Calculated properties

| compound | symmetry | system | theory | remark | result | experiment |
|---|---|---|---|---|---|---|
| rock-salt LaN | Fm-3m | - | GGA-PBE | - | volumetric mass density 6.796 g cm⁻³; average nearest-neighbor distance ⟨dNN⟩ 2.653 Å; lattice parameter along the a axis 5.307 Å; ⟨d⟩ from the N site to its 6 NNs 2.653 Å | density = 6.73 g/cm³, a = 5.275 Å (rock salt) |
| alpha-Si3N4 | - | -1.2% (0001) biaxial strain | GFN1-xTB (tight binding) | - | ΔE vs. the undeformed cell 3.639 meV/atom; mean in-plane stress σ∥ (positive = tensile) -4.265 GPa | - |
| GaAlBN3 | P3m1 | - | GGA-PBE | - | lattice parameter along the a axis 2.994 Å; unit cell dimension c 7.318 Å; volumetric mass density 4.370 g cm⁻³; average nearest-neighbor distance ⟨dNN⟩ 1.739 Å; shortest bond length from Al to its first coordination sphere 1.859 Å; largest Al–ligand distance in the first coordination shell 1.892 Å | - |
| tetragonal SnPb3SeTe3 | P4/mmm, tetragonal | uniaxial strain ∥ [110]: -0.5% | GGA-PBEsol | - | atomic volume 31.2 Å^3/atom | - |
| tetragonal ReGe2 | I4/mmm, tetragonal | - | GGA-PBE | - | atomic volume 15.4 Å^3/atom | - |
| orthorhombic Ti2N2S | Cmc21, orthorhombic | - | SevenNet-l3i5+D3(BJ) (machine-learned potential) | - | atomic volume 16.9 Å^3/atom | - |
| orthorhombic VMoTiN3 | Imm2, orthorhombic | at a pressure of 6 GPa | LDA | - | DOS near EF (about ±0.2 eV) 0.616 states/eV per atom | - |
| trigonal CuAgRu | P3m1, trigonal | - | PET-OMat-S (machine-learned potential) | - | Hill shear modulus 59.97 GPa; aggregate Young's modulus Y (VRH) 160.2 GPa; elastic constant C11 290.4 GPa; elastic constant C12 139.1 GPa; elastic constant C13 93.65 GPa; elastic constant C33 241.7 GPa | - |
| hexagonal Al3Ta3C5 | P63/mmc, hexagonal | - | PET-OMat-S (machine-learned potential) | - | lowest optical phonon frequency at Γ (imaginary shown as negative) 37.93 1/cm | - |
| TiTaGe2 | Amm2 | - | GGA-PBEsol | - | computed bandgap 0.00 eV | - |
| Nb2CrSi6 | C222 | - | r²SCAN | - | atomic volume 13.7 Å^3/atom | - |
| tetragonal K3Cl2Br | I4/mmm, tetragonal | uniaxial strain ∥ [110]: +1% | GGA-PBEsol | without LO-TO splitting | top zone-centre optical mode 145 1/cm | - |
| α-GaN | - | -1.5% (11-20) biaxial strain | HSE06@PBE | - | computed minimum direct energy gap 3.078 eV | unstrained GaN (P63mc): band gap = 3.4 eV (bulk) |
| tetragonal ordered Rb0.6Na0.4Br | I4/mmm, tetragonal | - | PET-MAD-S 1.6 (machine-learned potential) | - | ΔEf -1.95 eV per atom | - |
| orthorhombic WHfO5 | Pmm2, orthorhombic | - | TPSS | doubtful: the gap is so narrow that the bands may be inverted | conduction-band effective mass 1.07 mₑ | - |
| tetragonal SnCaO2 | P4mm, tetragonal | - | LDA | - | atomic volume 16.5 Å^3/atom | - |
| trigonal VTaS2Se2 | P3m1, trigonal | constrained to the TaReS2Se2 lattice | LDA | - | DOS near EF (about ±0.2 eV) 0.698 states/eV per atom; spin polarisation of the electronic states near the Fermi level -21.04 %; maximum local spin moment 0.740 μ_B | - |
| tetragonal Ni2ThGe2 | I4/mmm, tetragonal | +0.75% (001) biaxial strain | r²SCAN | without LO-TO splitting | top zone-centre optical mode 244 1/cm | - |
| Tl2As2SnS6 | P-3 | - | GGA-PBE | doubtful | static relative permittivity 18.8 | - |
| trigonal ordered Hg0.5Zn0.5Se | P3m1, trigonal | ordered P3m1 structure with 38% unlike-atom pairs | PET-MAD-S 1.6 (machine-learned potential) | - | bulk modulus K 52 GPa | - |
| rhombohedral ordered ZnS0.6Se0.4 | R3m, rhombohedral | +4.5% [11-20]/[1-100] shear strain | PBE0 | - | computed minimum direct energy gap 3.186 eV | - |
| Co2NiAg | Pmm2 | - | r²SCAN | - | DOS near EF (about ±0.2 eV) 0.843 states/eV per atom; mean Fermi speed 3.108 10⁵ m/s; spin polarisation of the electronic states near the Fermi level -66.92 %; maximum local spin moment 1.981 μ_B | - |
| cubic Cs4NBr | P-43m, cubic | - | PET-OMat-S (machine-learned potential) | - | atomic volume 72.1 Å^3/atom | - |
| cubic Au3Fe | Pm-3m, cubic | - | GGA-PBE | not the ground state | magnetic moment per atom 0.78 Bohr magnetons per atom | Au3Fe (alloy, Fm-3m): saturation moment per atom = 0.725 μB |
| rhombohedral GaIn3Se2S2 | R3m, rhombohedral | - | PBEsol+D3(BJ) | - | direction-averaged hole mass mh (harmonic mean) 0.260 mₑ | - |
| rhombohedral Al3Pd4Si | R3, rhombohedral | - | GGA-PBE | - | atomic volume 14.6 Å^3/atom | - |
| cubic HfN | Fm-3m, cubic | constrained to the TiN lattice | GGA-PBEsol | - | average nearest-neighbor distance ⟨dNN⟩ 2.105 Å; ⟨d⟩ from the Hf site to its 6 NNs 2.105 Å | - |
| CuCo2Ni | P4/mmm | - | EAM (force field) | - | Hill shear modulus 68.80 GPa; aggregate Young's modulus Y (VRH) 181.6 GPa; elastic constant C11 217.8 GPa; elastic constant C12 145.8 GPa; elastic constant C13 143.3 GPa; elastic constant C33 214.2 GPa | - |
| trigonal MgBa2Br6 | P-3m1, trigonal | - | r²SCANh | - | computed minimum direct energy gap 4.530 eV | - |
| orthorhombic TcCo2O4 | Imma, orthorhombic | - | PBE+U | - | lattice parameter along the a axis 5.986 Å; unit-cell edge length b 6.118 Å; unit cell dimension c 8.655 Å | - |
| Cu5AuSn2 | Amm2 | - | SevenNet-0 (machine-learned potential) | - | atomic volume 15.4 Å^3/atom | - |
| trigonal ordered CdSe0.75Te0.25 | P3m1, trigonal | - | r²SCAN+D3(BJ)-ATM | - | ΔEf -0.68 eV per atom | - |